Crystal	Symmetry	System	Method	Remark	Result	lab value
YLuSi2O7	C2	+0.8% biaxial strain in the (001) plane	PBE	-	computed band gap 4.67 eV	-
SnO₂	P4₂/nmc	-	optB88-vdW	-	volume 12.2 A^3/atom	SnO2 (P42/mnm): volume = 11.97 Å³/atom (diffraction)
Al₃FeCo₂Ni₂	I4mm	uniaxial strain ∥ [100]: +0.8%	EAM (force field)	-	strain energy E_s 0.352 meV atom⁻¹; uniaxial stress (tension positive) 1.087 GPa	-
Ga₄Al₂P₅As	Pmm2	-1.5% [010] uniaxial strain, lateral dimensions fixed	PBEsol	-	mean NN distance 2.354 Å; shortest Ga–neighbor distance in the first coordination shell 2.345 Å; distance from Ga to its farthest first-shell neighbor 2.408 Å	-
ordered Sc₀.₂₅In₀.₇₅N	Pm-3m	-	LDA	-	Voigt–Reuss–Hill shear modulus 118.7 GPa; aggregate Young's modulus Y (VRH) 296.5 GPa; elastic stiffness constant C11 324.9 GPa; elastic stiffness constant C12 133.1 GPa; elastic stiffness constant C44 136.9 GPa	-
TaSi	Cmmm	-	LAK	-	volume 15.9 A^3/atom	-
ordered Ga₀.₅Al₀.₅N	P3m1	strained +1.5% in shear between [0001] and [1-100]	PBE	-	computed minimum direct band gap 2.579 eV	-
ordered PbGe₀.₅Sn₀.₅	P3m1	at 4 gigapascals	WC	doubtful	electronic DOS g(E_F) 0.234 states/eV per atom; mean carrier speed at the Fermi energy 4.863 10⁵ m/s	-
TaSbO₅	I4mm	-	PBE	-	D_calc 4.829 g/cm³; mean NN distance 1.909 Å; lattice parameter a 5.323 Å; c-axis lattice parameter 9.291 Å; average of the 5 shortest interatomic distances from the Sb site 1.932 Å	-
SiO2	Pna21	-3% biaxial strain in the (001) plane	PBE	-	lattice parameter a 4.979 Å; length of lattice vector b 6.897 Å; c-axis lattice parameter 5.101 Å; D_calc 2.278 g/cm³; mean NN distance 1.624 Å; shortest Si–neighbor distance in the first coordination shell 1.623 Å	unstrained SiO2 (amorphous, fused quartz fiber): density = 2.2 g/cm³
Cu₃PbO₄	Cm	lattice fixed to that of Sn₃PbO₄	rev-vdW-DF2	-	net spin moment 0.04 μB per atom	-
SiGe3O8	Immm	-2% biaxial strain in the (001) plane	PBEsol+D3	-	volume 8.8 A^3/atom	-